DFT results

## monoclinic Ba2Mg2Sb3 in C2/m, No. 12, -0.5% strain applied along the [001] axis
PET-OMat-S (machine-learned potential) results
energy relative to the unstrained structure: 0.162 meV/atom
σ_uniaxial (tensile > 0): -0.285 GPa

## CdCN2 in I-42d, on the lattice of ZnCN2
PBEsol results
mean NN distance: 1.445 Å
mean distance between the cadmium site and the 4 closest atoms: 2.160 Å

## triclinic Li2BeSiTe4 in P1, No. 1, (001)-plane biaxial strain: +3%
PBEsol+D3 results
remark: doubtful
electron band mass: 0.57 m_e

## beta-acetonitrile (C2H3N), +1.5% strain applied along the [010] axis
HSE06+D3 results
mean atomic volume: 10.1 Å3/atom
lab value: unstrained C2H3N (Cmc21): volume 10.74 Å³/atom (206 K, diffraction)

## HgCdTe2 in P63mc
r2SCAN results
mean atomic volume: 35.3 Å3/atom

## CaCoIn in Pnma
mBEEF results
DOS near E_F (about ±0.4 eV): 0.972 states/eV per atom

## Mg2PtAl in P63/mmc
HISS results
mean atomic volume: 17.6 Å3/atom

## TaC in P63/mmc
r2SCAN results
mean atomic volume: 13.1 Å3/atom
lab value: TaC (Fm-3m): volume 11.04 Å³/atom (diffraction)

## monoclinic Ca5B3O9F in Cm, No. 8
MS1 results
electron band mass: 0.58 m_e

## Li2NiBr5 in Cm, -0.8% biaxial strain in the (010) plane
HSE12 results
largest local magnetic moment (spin contribution): 1.145 μ_B

## monoclinic Pd3Sn4 in C2/m, No. 12
SevenNet-0 (machine-learned potential) results
remark: without LO-TO splitting
highest optical phonon frequency at Γ: 165 cm^-1

## hexagonal Y3PdIn5 in P-62m, No. 189, -0.75% strain applied along the [1-100] axis
HSE06 results
mean atomic volume: 23.9 Å3/atom

## tetragonal V2N in I4_1/amd, No. 141
PBEsol+SOC results
DOS near E_F (about ±0.2 eV): 0.877 states/eV per atom

## monoclinic C6H2Br4 in P2_1/c, No. 14
HSE06+D3(BJ) results
calculated E_gap: 4.32 eV

## orthorhombic Cs2MgGe in Cmcm, No. 63, in the Cs2MgPb lattice
MACE-MPA-0 (machine-learned potential) results
K_0: 5 GPa

## monoclinic Bi2Si2O7 in C2/m, No. 12, (001)-plane biaxial strain: -0.5%
r2SCAN results
mean atomic volume: 13.9 Å3/atom